At the r²SCAN level, Ca₇Al₄Ge₆ (Cmmm, #65) shows a volume of 24 Å³ per atom. At the r²SCAN level, ZrNiSn (P-62m) shows a volume of 18 Å³ per atom. Experimentally, ZrNiSn (F-43m) has a volume of 19.04 Å³/atom (diffraction). At the r²SCAN level, Y₁₀Rh₃Pd₂₇ (I4/m, #87) shows a volume of 17 Å³ per atom. According to r²SCAN+rVV10, RbGeI2Cl (Cm) has a volume of 37 Å³ per atom. At the r²SCAN+rVV10 level, CuNbSe₂ (Pnma, #62) (spin polarization neglected) shows a volume of 19 Å³ per atom. At the HSE06 level, Sc₂GeSe (R-3m, #166) shows a volume of 21 Å³ per atom. According to r²SCAN, KAu₃Hf₂O₆ (C2/m, #12) has a volume of 16 Å³ per atom. At the PBEsol level, ZnSnP₂ (P-3m1, #164) shows a volume of 22 Å³ per atom. At the r²SCAN level, Ga₂W₆N₉ (P-62m, #189) shows a volume of 13 Å³ per atom. According to r²SCAN, TlInO₂ (R-3m, #166) has a volume of 15 Å³ per atom. According to r²SCAN, Ni3RhPt2 (Cmmm) has a volume of 13 Å³ per atom. At the r²SCAN+rVV10 level, Al₄Sb₃As (P-43m, #215) shows a volume of 27 Å³ per atom. According to r²SCAN, KPt4CdSi2 (I-42m) has a volume of 24 Å³ per atom. At the r²SCAN+U+rVV10 level, WO(CO₄) (P4/n, #85) (spin polarization neglected) shows a volume of 10 Å³ per atom. At the r²SCAN level, HfAuAl (F-43m, #216) shows a volume of 20 Å³ per atom. At the r²SCAN+rVV10 level, Rb₄Sc₃O₆ (P-62m, #189) shows a volume of 22 Å³ per atom. At the r²SCANh level, CdIn₂S₄ (Imma, #74) shows a volume of 23 Å³ per atom. In the lab, CdIn2S4 (Fd-3m) shows a volume of 22.48 Å³/atom (diffraction). According to r²SCAN, Mg₂Ni₃Ge (R-3m, #166) has a volume of 13 Å³ per atom. According to r²SCAN+rVV10, Na₂Y₂Hg₃ (P4mm, #99) has a volume of 26 Å³ per atom. According to r²SCAN+U, MgNiMn₃O₈ (R-3m, #166) has a volume of 11 Å³ per atom. According to r²SCAN, Li₁₅CrO₈ (Cm, #8) has a volume of 8 Å³ per atom. According to HSE06+D3, ScZnAsS (R3m, #160) has a volume of 20 Å³ per atom. According to r²SCAN+rVV10, NaHf6N7 (P-3m1) has a volume of 12 Å³ per atom. At the HSE06 level, LiAsO₃ (R3c, #161) shows a volume of 8 Å³ per atom. Measurements on LiAsO3 (R-3) find a volume of 9.48 Å³/atom (diffraction).